{"compound": "SrAl2HfO6", "space_group": "Imm2, orthorhombic", "system": "under uniaxial strain of -1.5% in the [100] direction", "method": "PBE", "average volume per atom [Å3/atom]": 10.6}
{"compound": "MoO3", "space_group": "Cmcm, orthorhombic", "method": "r2SCAN+rVV10", "average volume per atom [Å3/atom]": 12.2, "measured": "MoO3 (Pnma): volume = 12.69 Å³/atom (diffraction)"}
{"compound": "TaNb5As2P4", "space_group": "Imm2", "system": "+0.5% uniaxial strain along [001]", "method": "PBEsol", "average volume per atom [Å3/atom]": 16.1}
{"compound": "Td-WTe2", "system": "under uniaxial strain of +1% in the [010] direction", "method": "PBE+D3(BJ)", "average volume per atom [Å3/atom]": 24.8}
{"compound": "HfTiO4", "space_group": "Pmmm", "system": "-1.5% uniaxial strain along [010]", "method": "r2SCAN", "average volume per atom [Å3/atom]": 11.4}
{"compound": "KCoNiIn9", "space_group": "P-6m2, hexagonal", "system": "biaxially strained by -2.4% in the (10-10) plane", "method": "PBEsol", "average volume per atom [Å3/atom]": 22.4}
{"compound": "cristobalite-type GeO2", "space_group": "P41212, tetragonal", "method": "SevenNet-l3i5 (machine-learned potential)", "average volume per atom [Å3/atom]": 15.8, "measured": "GeO2 (P42/mnm): volume = 9.23 Å³/atom (diffraction)"}
{"compound": "Mg3Zn5S8", "space_group": "Pm", "system": "-1% biaxial strain in the (100) plane", "method": "r2SCAN", "average volume per atom [Å3/atom]": 20.4}
{"compound": "PtNi4Zn5", "space_group": "C2/m, monoclinic", "system": "under uniaxial strain of +3% in the [100] direction", "method": "PET-OMat-S (machine-learned potential)", "average volume per atom [Å3/atom]": 12.7}
{"compound": "ZnCdGaAl3O8", "space_group": "R3m, rhombohedral", "system": "biaxially strained by +1.5% in the (0001) plane", "method": "r2SCAN", "average volume per atom [Å3/atom]": 10.4}
{"compound": "Pd3P2S8", "space_group": "P-3m1, trigonal", "system": "under uniaxial strain of +1.5% in the [1-100] direction", "method": "PBE+D3(BJ)", "average volume per atom [Å3/atom]": 22.4, "measured": "unstrained Pd3P2S8 (P-3m1): volume = 22.54 Å³/atom (diffraction)"}
{"compound": "Pb2ZrGeO6", "space_group": "Amm2, orthorhombic", "system": "biaxially strained by -1.2% in the (100) plane", "method": "PET-MAD-S 1.6 (machine-learned potential)", "average volume per atom [Å3/atom]": 13.5}
{"compound": "SnHg3Se2Te2", "space_group": "Pm, monoclinic", "method": "rVV10", "average volume per atom [Å3/atom]": 28.3}
{"compound": "TiNbCN", "space_group": "R3m", "method": "PBEsol", "average volume per atom [Å3/atom]": 10.2}
{"compound": "Cd4PTe2Br", "space_group": "Pmm2", "system": "+1.6% uniaxial strain along [100]", "method": "PBE", "average volume per atom [Å3/atom]": 34.2}
{"compound": "NiGe", "space_group": "F-43m, cubic", "method": "LDA", "average volume per atom [Å3/atom]": 17.4, "measured": "NiGe (Pnma): volume = 13.40 Å³/atom (diffraction)"}
{"compound": "tetragonal SiS2", "space_group": "I-42d, tetragonal", "system": "biaxially strained by -0.8% in the (001) plane", "method": "WC", "average volume per atom [Å3/atom]": 21.5, "measured": "unstrained SiS2 (I-42d): volume = 21.34 Å³/atom (diffraction)"}
{"compound": "Au2AlPbO4", "space_group": "P-6m2, hexagonal", "system": "biaxially strained by +3% in the (0001) plane", "method": "PBE", "average volume per atom [Å3/atom]": 14.8}
{"compound": "hexagonal InN", "method": "revPBE+D3(BJ)", "average volume per atom [Å3/atom]": 15.9, "measured": "volume = 15.39 Å³/atom (diffraction)"}
{"compound": "ordered Hf0.25Ti0.75O2", "space_group": "P2/m, monoclinic", "system": "biaxially strained by -2.4% in the (001) plane", "method": "PBE", "average volume per atom [Å3/atom]": 11.0}
{"compound": "Co3Ni3Cd2N2", "space_group": "P4mm, tetragonal", "method": "PET-OMat-S (machine-learned potential)", "average volume per atom [Å3/atom]": 11.5}
{"compound": "GeSn4S2Te3", "space_group": "I4mm, tetragonal", "system": "at a pressure of 1.5 GPa", "method": "SevenNet-l3i5 (machine-learned potential)", "average volume per atom [Å3/atom]": 28.1}
{"compound": "Mo3WTe8", "space_group": "Imm2", "system": "-1% biaxial strain in the (010) plane", "method": "r2SCAN+rVV10", "average volume per atom [Å3/atom]": 25.4}
{"compound": "Ge5Si", "space_group": "P-3m1, trigonal", "system": "biaxially strained by -2% in the (0001) plane", "method": "SCAN", "average volume per atom [Å3/atom]": 21.5}
{"compound": "Cu3CTe", "space_group": "Amm2, orthorhombic", "method": "PBE", "average volume per atom [Å3/atom]": 14.1}
{"compound": "Li2Cr4O7", "space_group": "C2/c, monoclinic", "method": "PBE+U", "average volume per atom [Å3/atom]": 11.1}
{"compound": "Mg2ZnO3", "space_group": "C2/m", "system": "-2% biaxial strain in the (001) plane", "method": "rigid-ion Morse (force field)", "average volume per atom [Å3/atom]": 9.1}
{"compound": "wurtzite CdTe", "space_group": "P63mc, hexagonal", "method": "r2SCAN", "average volume per atom [Å3/atom]": 35.0, "measured": "CdTe (F-43m): volume = 34.01 Å³/atom (diffraction)"}
{"compound": "ordered Co2Ge0.5Si0.5", "space_group": "P-6m2, hexagonal", "method": "PBE", "average volume per atom [Å3/atom]": 11.1}
{"compound": "ordered Zn0.25Cd0.75Te", "space_group": "P-43m, cubic", "method": "PET-OMat-S (machine-learned potential)", "average volume per atom [Å3/atom]": 34.5}
{"compound": "Pb2TiSnO6", "space_group": "Fm-3m", "method": "LDA", "average volume per atom [Å3/atom]": 12.4}
{"compound": "AlPb2NbO6", "space_group": "Pmm2, orthorhombic", "method": "SevenNet-0+D3(BJ) (machine-learned potential)", "average volume per atom [Å3/atom]": 12.6}